{"compound": "Fe2SnSi", "space_group": "P-6m2", "system": "at 6 GPa", "method": "CHGNet 0.3.0 (machine-learned potential)", "volume [Å³/atom]": 14.4}
{"compound": "FeMn2", "space_group": "P-3m1", "method": "MEAM (force field)", "volume [Å³/atom]": 12.2}
{"compound": "Ta4NiAl11", "space_group": "C222", "method": "EAM (force field)", "remark": "doubtful: it relaxed to a cell whose proportions differ from the given one's by over 8%", "volume [Å³/atom]": 17.5}
{"compound": "tetragonal Co6FeMn", "space_group": "P4/mmm", "method": "PET-OMat-S (machine-learned potential)", "volume [Å³/atom]": 11.0}
{"compound": "orthorhombic Mo3TaAs4", "space_group": "Cmc21", "method": "r²SCAN", "volume [Å³/atom]": 16.7}
{"compound": "cubic Sr4SiIBr3", "space_group": "P-43m", "method": "PET-OMat-S (machine-learned potential)", "volume [Å³/atom]": 44.0}
{"compound": "w-BN", "space_group": "P63mc", "system": "-1% uniaxial strain along [0001]", "measured": "unstrained BN (F-43m): volume 5.91 Å³/atom (diffraction)", "method": "vdW-DF-cx", "volume [Å³/atom]": 5.9}
{"compound": "orthorhombic AlCuTi2", "space_group": "Cmmm", "system": "P = 4 GPa", "method": "optB88-vdW", "volume [Å³/atom]": 14.8}
{"compound": "rhombohedral TaNaS3", "space_group": "R3c", "method": "PBEsol", "volume [Å³/atom]": 20.8}
{"compound": "spinel trinickel tetrasulfide", "system": "biaxially strained by -0.8% in the (001) plane", "measured": "unstrained Ni3S4 (Fd-3m): volume 15.10 Å³/atom (diffraction)", "method": "PBEsol", "volume [Å³/atom]": 14.3}
{"compound": "tetragonal SrNa2GeS4", "space_group": "I-42m", "system": "-3% uniaxial deformation along [001]", "measured": "unstrained SrNa2GeS4 (R3c): volume 23.15 Å³/atom (296 K, diffraction)", "method": "r²SCAN", "volume [Å³/atom]": 23.6}
{"compound": "monoclinic Zn2CuMgO4", "space_group": "Pm", "method": "MACE-MPA-0 (machine-learned potential)", "volume [Å³/atom]": 12.2}